{"formula": "Sn5S7", "sg": "P-3m1", "case": "+1.6% (0001) biaxial strain", "xc": "r2SCAN+rVV10", "lattice parameter a [Å]": 3.933, "c-axis lattice parameter [Å]": 21.05, "crystal density [g/cm^3]": 4.816, "average nearest-neighbor distance [Å]": 2.672, "shortest Sn–neighbor distance in the first coordination shell [Å]": 2.621, "maximum distance from Sn to its first-shell neighbors [Å]": 2.959}
{"formula": "C4H9N7", "sg": "P21/m", "case": "8 GPa", "xc": "r2SCAN+D3(BJ)", "lattice parameter a [Å]": 6.562, "cell parameter along the b axis [Å]": 5.698, "c-axis lattice parameter [Å]": 7.322, "crystal density [g/cm^3]": 1.883, "average nearest-neighbor distance [Å]": 1.127, "shortest H–neighbor distance in the first coordination shell [Å]": 1.017, "expt.": "C4H9N7 (P21/m): a = 7.004, b = 7.018, c = 7.719 Å (single crystal, 273.15 K, single-crystal X-ray diffraction, on the paper's own axes)"}
{"formula": "PtPd2Yb", "sg": "P4/mmm", "case": "+0.8% (001) biaxial strain", "xc": "DFT (r2SCAN)", "lattice parameter a [Å]": 4.136, "crystal density [g/cm^3]": 14.18, "maximum distance from Yb to its first-shell neighbors [Å]": 2.924, "out-of-plane strain normal to (001) [%]": -0.965}
{"formula": "La12PdAuIn4", "sg": "P-62m", "case": "-1.5% biaxial strain in the (0001) plane", "xc": "DFT (r2SCAN)", "lattice parameter a [Å]": 8.957, "c-axis lattice parameter [Å]": 8.236, "crystal density [g/cm^3]": 7.050, "average nearest-neighbor distance [Å]": 3.226, "shortest In–neighbor distance in the first coordination shell [Å]": 3.393, "maximum distance from In to its first-shell neighbors [Å]": 3.793}